First-principles data

According to r²SCAN+U+rVV10, CrOBr (Pmmn) has an average volume per atom of 17 Å3/atom. Measurements on CrOBr (Pmmn) find a volume of 17.40 Å³/atom (diffraction).
At the r²SCAN+rVV10 level, Y2GeI2 (R3m, #160) shows an average volume per atom of 33 Å3/atom.
At the VASP (PBEsol) level, silicon doped with 5×10¹⁶ cm⁻³ bismuth and strained by −0.08% shows an Eb of 47.6 meV, an RMS radius of 2.42 nm and a dopant freeze-out temperature of 130 K.
At the r²SCAN level, PdSnF8 (C2/m, #12) shows a r2SCAN-calculated ε_inf of 3.03.
According to PET-MAD, a (0001)-oriented surface of Zr2Sn2C (R-3m, #166) has a MLIP transition-state energy for H2 dissociation on MLIP-relaxed structures of 0.62 eV, an adsorption energy of intact H2 from a machine-learned potential, with geometries optimized by the same potential of -0.23 eV and a co-adsorption energy of neighbouring H2 fragments from a machine-learning interatomic potential at its own optimised geometries of -0.15 eV.
According to r²SCAN, Dy2Ni2Sn (Immm, #71) (remark: 4f moments left out) has a net magnetic moment μ of 0.0 μB/atom.
According to our DFT code (PBEsol), AlN: AlN with 1 C, 2 Sc and 1 H added, and 2 Al and 1 N removed, in charge state +1, structure 1289a7 has an energy relative to the initial configuration of -1.09 eV.
According to r²SCAN, Mg3Ti2O5 (R-3m, #166) has a density of 4.43 g cm⁻³, a signed distance to the hull of all other phases (positive above) of 45 meV/atom and a cohesive energy of 5.73 eV atom⁻¹.